Task: estimate the PET-OMat-S (machine-learned potential) result for L12 Fe3Ge (-0.5% strain applied along the [110] axis).
Answer: cell volume per atom 12.0 Å³/atom
Experimentally, unstrained Fe3Ge (P63/mmc) has a volume of 12.21 Å³/atom (diffraction).

Q: What does DFT-PBE give for hexagonal MoGe (space group P6/mmm, hexagonal) (at the lattice parameters of FeGe)?
A: The density of states N(E) averaged over approximately EF ± 0.2 eV is 0.425 states/eV per atom.

Q: What does DFT-PBEsol give for In2AlSb3 (space group I-4m2) (+1% biaxial strain in the (001) plane, other dimensions held) (remark: doubtful: the gap is so narrow that the bands may be crossed or inverted)?
A: The computed VBM–CBM gap is 0.08 eV.

Q: What does PBE+D3(BJ) give for rhombohedral Sc2Sb2Te3 (space group R-3m, rhombohedral)?
A: The formation energy per atom is -0.20 eV per atom.